Simulation summary

Q: What does r2SCAN+rVV10 give for YbO (space group Fm-3m, no. 225)?
A: The net spin moment is 0.00 μB/atom.

Q: What does r2SCAN give for Cr3NiP4 (space group Pm)?
A: The net spin moment is 0.00 μB/atom.

Q: What does r2SCAN give for Zr5Hg3 (space group I4/mcm)?
A: The incompressibility is 114 GPa.

Task: estimate the HSE06 result for AuAlTeS (space group Cc, no. 9).
Answer: calculated Eg (direct) 2.30 eV and calculated band gap including spin-orbit coupling 2.17 eV

Task: estimate the r2SCAN result for LiYNi2Ge2 (space group Pmc21).
Answer: formation energy -0.60 eV per atom

Q: What does the Bethe-Salpeter equation (on r2SCAN's bands, from HSE06's gap) give for orthorhombic LaTaO4 (gap: HSE06)?
A: The E_opt (lowest bright exciton, band gap from HSE06) is 4.62 eV.

Q: What does r2SCAN give for Ti3TaC2N2 (space group R-3m, no. 166)?
A: The incompressibility is 295 GPa.

Q: What does r2SCAN give for Ba3TiS5 (space group I4/mcm, no. 140)?
A: The volume per atom is 27.9 Å3/atom.
Experimentally, Ba3TiS5 (I4/mcm) has a volume of 27.40 Å³/atom (diffraction).

Task: estimate the r2SCAN+rVV10 result for the (11-1) surface of Cs3P2 (space group C2/c).
Answer: adsorption energy (Ead) of an intact H2O molecule with the exchange-correlation functional employed -0.95 eV

Task: estimate the PBEsol result for Ca2Ge3O8 (space group C2/m).
Answer: incompressibility 141 GPa

Task: estimate the r2SCAN result for MnIrO4 (space group Cmmm, no. 65) (remark: the crystal is unstable).
Answer: O2 release energy 2.64 eV per molecule

Task: estimate the r2SCANh result for Mg8Cd4Zn4OS15 (space group Cm, no. 8).
Answer: volume per atom 21.6 Å3/atom